Calculated properties

| crystal | space group | method | result | observed |
|---|---|---|---|---|
| LaAu | Pnma | rev-vdW-DF2 | length of lattice vector a 7.543 Å; unit-cell parameter b 4.859 Å; length of lattice vector c 5.928 Å | a = 7.605 Å (single crystal, 295 K, single-crystal X-ray diffraction, on the paper's own axes) |
| SrN₂O₆ | Pa3̄ | rVV10 | length of lattice vector a 7.780 Å | a = 7.826 Å (cubic) |
| AgTlTe₂ | I4̄m2 | r2SCAN+D3 | length of lattice vector a 3.517 Å; length of lattice vector c 18.796 Å | a = 3.92, c = 15.22 Å (298 K) |
| OsO2 | P42/mnm | vdW-DF3-opt2 | length of lattice vector a 4.476 Å; length of lattice vector c 3.207 Å | a = 4.51, c = 3.19 Å (tetragonal) |
| monoclinic ZnAs₂ | - | SCAN | length of lattice vector a 9.245 Å; unit-cell parameter b 7.693 Å; length of lattice vector c 8.015 Å; ∠(a, c) 102.52 ° | a = 9.287, b = 7.691, c = 8.01 Å (X-ray diffraction, on the paper's own axes) |
| PbCl2-type BaI₂ | - | vdW-DF3-opt2 | length of lattice vector a 8.824 Å; unit-cell parameter b 5.234 Å; length of lattice vector c 10.648 Å | a = 8.922, b = 5.304, c = 10.695 Å (diffraction, on the paper's own axes) |
| ZnTa2O6 | P42/mnm | r²SCAN | length of lattice vector a 4.739 Å; length of lattice vector c 9.188 Å | - |
| Zn2PN3 | Cmc21 | PBE | length of lattice vector a 9.412 Å; unit-cell parameter b 5.500 Å; length of lattice vector c 4.986 Å | a = 9.378, b = 5.477, c = 4.924 Å (powder X-ray diffraction, on the paper's own axes) |
| VNa₃B₆O₁₃ | P2₁2₁2₁ | optB88-vdW | length of lattice vector a 7.665 Å; unit-cell parameter b 10.232 Å; length of lattice vector c 12.450 Å | a = 7.736, b = 10.188, c = 12.57 Å (273 K, diffraction, on the paper's own axes) |
| rock-salt TaN | - | PBE0 | length of lattice vector a 4.381 Å | a = 4.385 Å (NaCl type, prepared at high pressure) |
| RhCeAs | Pnma | revTPSS | length of lattice vector a 7.073 Å; unit-cell parameter b 4.343 Å; length of lattice vector c 7.423 Å | a = 7.535, b = 4.308, c = 7.365 Å (on the paper's own axes) |
| tetragonal TlS | I4/mcm | PBEsol | length of lattice vector a 7.711 Å; length of lattice vector c 6.812 Å | a = 7.77, c = 6.79 Å (TlSe type, polycrystal, X-ray diffraction) |
| B2 RhSc | - | revPBE+D3 | length of lattice vector a 3.169 Å | a = 3.206 Å (experimental lattice constant quoted from earlier work) |
| D024 Pd₃Ti | - | LAK | length of lattice vector a 5.617 Å; length of lattice vector c 9.174 Å | a = 5.489, c = 8.964 Å (DO24) |
| spinel Sc₂CdS₄ | - | revPBE+D3 | length of lattice vector a 10.649 Å | a = 10.733 Å (spinel) |
| La2S3 | Pnma | revPBE | length of lattice vector a 7.694 Å; unit-cell parameter b 4.184 Å; length of lattice vector c 16.014 Å | a = 7.66, b = 4.22, c = 15.95 Å (diffraction, on the paper's own axes) |